Computed values

In experiments on MnFe2O4 (Fd-3m), the volume is 10.96 Å³/atom (diffraction). Within r2SCAN+U, MnFe2O4 (Imma, no. 74) is found to have an atomic volume of 11 Å3/atom. Dy2RhGa3 (Cm, no. 8) was studied in linear response in r2SCAN, where its r2SCAN electron-phonon coupling constant λ including any spin-orbit correction equals 0.62. PrCuIn (P-62m, no. 189) was studied in r2SCAN+rVV10, for the best-conducting or the mean polarisation (remark: above a zero of ε1 at 1.28 eV that is too damped to count), where its lowest plasmon excitation energy (polarization-averaged or polarized along the best-conducting direction) equals 12.58 eV. Within r2SCAN, TiP-type HfP(20-23) is found to have a surface energy γ of 1.7 J/m2. Within r2SCAN+rVV10, Nb8Fe(3-2-12) (R-3, no. 148) is found to have a surface energy γ of 2.8 J/m2. Within r2SCAN, Ag8Au3(010) (C2/m, no. 12) is found to have a work function Φ of 4.4 eV. Measurements on RbSb (P212121) find a formation enthalpy of -100 kJ/mol (298.15 K, National Bureau of Standards selected value). Within r2SCAN, RbSb (P212121, no. 19) is found to have a ΔEf of -0.6 eV per atom. RbLa2Ag3Te8 (Cm, no. 8) was studied in r2SCAN+rVV10, where its ΔEf equals -0.8 eV per atom.